Calculated properties

compound  space group  method  remark  calculated band gap [eV]  experiment
BS  P63/mmc  HSE06+D3  -  2.8  BS (rhombohedral layered r-BS, R-3m): band gap = 3.1 eV (powder, 300 K, UV-visible absorption spectroscopy)
Bi2MgO6  Pbcn  r²SCAN  -  0.3  Bi2MgO6 (P42/mnm): optical gap = 1.8 eV (diffuse reflectance)
Sn11GeSe24  P-3m1  HSE06  -  0.8  -
KYHf2N4  R-3m  HSE06  -  2.3  -
BaHf(BO3)2  R-3  HSE06  -  6.6  -
KIn4SnTe6  P-3m1  r²SCAN+rVV10  -  0.0  -
CdIn6Sb4Se4  F-43m  HSE06  without spin-orbit coupling  0.2  -
GeSi7C8  P-4m2  HSE06  -  2.3  -
LiAl(CN2)2  Pbcn  HSEsol  -  4.8  -
KAcS2  P63/mmc  r²SCAN+rVV10  -  3.1  -
Sn2Ta2O7  P21  r²SCAN  -  2.2  -
ScAlO3  P63cm  HSE06  -  6.3  -
Mg4CuAg3Sb4  P-43m  HSE06  -  0.0  -
K3Na3Sc2In4O12  C2/m  HSEsol  -  4.3  -
MgSc2O4  Fd-3m  HSE06  -  5.8  -
Cu2BeSiS4  I-4  HSE06  -  3.1  -
TaSe2  R-3m  rev-vdW-DF2  -  0.0  TaSe2 (2H, P63/mmc): band gap = 0 eV (a metal, no gap)
ScAsSe2S  Pnma  HSE06  -  1.4  -
Gd2RhIrB4  P21/m  HSE06  -  0.0  -
Ag3SnGe4P6  I-42m  HSE06  -  1.0  -
GaHSe  P42/mmc  TASK  -  1.1  -
NaNi4O5  R-3m  r²SCAN  -  0.0  -
HgAl2Te4  I-4  DD-r²SCANH with spin-orbit coupling  -  1.9  -
Tl2CaTe2  R-3m  G0W0 with spin-orbit coupling  -  1.2  -